First-principles data

| Compound | Space group | Case | Theory | Remark | Result | measured |
|---|---|---|---|---|---|---|
| Th2 Tl1 | I4/mcm | - | SevenNet-l3i5 (machine-learned potential) | - | formation energy -0.10 eV per atom | - |
| Ba3 N2 O12 Si6 | P-3 | uniaxial strain ε = +2% along [1-100] | GGA-PBEsol | - | energy relative to the unstrained cell 1.939 meV/atom; uniaxial stress, positive in tension 2.452 GPa | - |
| SnPtSe4 | - | sheet, +1.2% uniaxial strain in its plane, at right angles to a shortest lattice vector | PET-OMAD-S+D3(BJ) (machine-learned potential) | - | lowest optical phonon at the zone centre (negative if imaginary) 74.48 cm⁻¹ | - |
| Au1 Ga1 Mg1 | P-62m | -2% equibiaxial strain in (11-20) | r²SCAN | - | lattice constant a 7.284 Å; lattice constant c 3.318 Å; density 9.327 g/cm³; mean distance to the nearest neighbour 2.687 Å; shortest distance from Mg to its first shell of neighbours 2.780 Å; longest distance from Mg to its first shell of neighbours 3.318 Å | unstrained Au1 Ga1 Mg1 (P-62m): a = 7.368, c = 3.374 Å (296 K, X-ray diffraction) |
| Zr₂AlC MAX phase | - | under 3 GPa pressure | PET-OMAD-S (machine-learned potential) | - | volume 16.5 Å³ per atom | - |
| Hf1 O6 Sn1 Sr2 | C2/m | under 1.5 GPa pressure | HSE06@PBE | - | calculated smallest direct gap 5.742 eV | - |
| Bi2 S3 | R-3m | -1.5% equibiaxial strain in (0001) | optB88-vdW | - | volume 26.6 Å³ per atom | unstrained Bi2 S3 (Pnma): volume = 25.11 Å³/atom (diffraction) |
| Ni1 Pd1 Si2 | P2₁/m | - | PET-OMat-S (machine-learned potential) | without LO-TO splitting | highest zone-center phonon 401 cm⁻¹ | - |
| Hf1 N8 Si5 | R-3m | - | PET-OMat-S (machine-learned potential) | - | shear modulus (Hill average) 192.9 GPa; Young's modulus (Hill average) 459.5 GPa; elastic constant C11 555.8 GPa; elastic constant C12 114.5 GPa; elastic constant C13 105.3 GPa; elastic constant C33 477.0 GPa | - |
| ZrO2 | P42/nmc | - | r²SCAN | - | energy relative to the fluorite structure -28.70 meV/atom | - |
| Sb4 Se1 Te5 | R-3m | - | rev-vdW-DF2 | - | formation energy -0.16 eV per atom | - |
| Al2 La1 Lu1 O6 | Pmma | -1.2% equibiaxial strain in (010) | GGA-PBE | - | lattice constant a 7.431 Å; lattice constant b 5.348 Å; lattice constant c 5.267 Å; density 7.359 g/cm³; mean distance to the nearest neighbour 1.974 Å; shortest distance from Lu to its first shell of neighbours 2.218 Å | - |
| Al1 Ga2 N3 | P3m1 | - | GGA-PBEsol | - | calculated band gap 2.30 eV | Al1 Ga2 N3 (alloy, P63mc): band gap = 4.09 eV (film, photoluminescence peak) |
| Au1 Cu1 Fe2 P2 | P-4m2 | - | MACE-MPA-0 (machine-learned potential) | - | volume 13.9 Å³ per atom | - |
| B1 NaF | - | +2% equibiaxial strain in (111) | PET-OMat-S+D3(BJ) (machine-learned potential) | - | energy relative to the unstrained cell 2.612 meV/atom; mean in-plane stress, positive in tension 1.686 GPa | - |
| ZrAg | Pm-3m | - | r²SCAN | - | volume 20.1 Å³ per atom | ZrAg (P4/nmm): volume = 19.85 Å³/atom (diffraction) |
| Al1 Fe2 Sb1 Y2 | Amm2 | - | r²SCAN | doubtful | volume 20.8 Å³ per atom | - |
| CuScAsCl | R3m | - | vdW-DF | - | density of states within about 0.2 eV of the Fermi level 0.932 states/eV per atom; mean Fermi velocity 2.278 10⁵ m/s; largest spin moment on one atom 0.001 μB | - |
| Ge1 In2 O7 Si1 | Cm | - | GGA-PBEsol | doubtful | lattice constant a 6.600 Å | - |
| Li2AuSn | F-43m | -2.4% biaxial strain in the (111) plane | r²SCAN | - | lattice constant a 6.400 Å; density 8.358 g/cm³; mean distance to the nearest neighbour 2.740 Å; shortest distance from Au to its first shell of neighbours 2.734 Å; longest distance from Au to its first shell of neighbours 2.882 Å; strain normal to the (111) plane 1.274 % | unstrained Li2AuSn (F-43m): a = 6.438 Å (diffraction) |
| Cd1 O4 Sn1 Zn2 | Pm | - | SevenNet-0 (machine-learned potential) | - | lowest optical phonon at the zone centre (negative if imaginary) 57.68 cm⁻¹ | - |
| Ga1 N4 Sc3 | Pm | - | GGA-PBE | - | volume 13.1 Å³ per atom | - |
| Al2 S1 Se1 | P3m1 | - | LDA | - | energy relative to the P-3m1 order 0.171 meV/atom | - |
| Al1 Bi1 Pd6 | P4/mmm | ε = -1.5% along [001], all other strain components zero | GGA-PBEsol | doubtful | density of states within about 0.2 eV of the Fermi level 0.309 states/eV per atom | - |
| Pt1 Te2 | - | isolated sheet, in-plane strain: +1%, biaxial | revPBE | - | ionization energy 4.81 eV | - |
| HgZnTe2 | P3m1 | +0.75% biaxial strain in the (0001) plane | GGA-PBE | - | strain normal to the (0001) plane -0.435 % | - |
| Ga2 In1 Mn3 Ni6 | P-3m1 | -1.2% equibiaxial strain in (0001) | GGA-PBEsol | - | density of states within about 0.4 eV of the Fermi level 0.680 states/eV per atom; spin polarisation near the Fermi level -26.81 %; largest spin moment on one atom 3.397 μB | - |
| La2 O6 Ti1 Zn1 | R-3 | -3% equibiaxial strain in (0001) | CHGNet 0.3.0 (machine-learned potential) | - | energy relative to the unstrained cell 18.68 meV/atom; mean in-plane stress, positive in tension -8.358 GPa | - |
| Ge1 O4 Si1 | C222₁ | +0.5% equibiaxial strain in (010) | HSE06+D3(BJ) | - | calculated smallest direct gap 6.305 eV | - |
| Ba2 Hf1 O6 Zr1 | P4/mmm | fixed Pb₂ZrHfO₆ cell | GGA-PBE | - | mean distance to the nearest neighbour 2.253 Å; mean distance from the Ba site to its 12 nearest neighbours 2.949 Å | - |
| Li1 Na3 S4 | P-6m2 | uniaxial strain ε = -1% along [0001] | GGA-PBEsol | - | lowest optical phonon at the zone centre (negative if imaginary) -59.76 cm⁻¹ | - |
| Ho12 Li1 Mn6 | Im-3 | - | GGA-PBE | - | formation energy 0.12 eV per atom | - |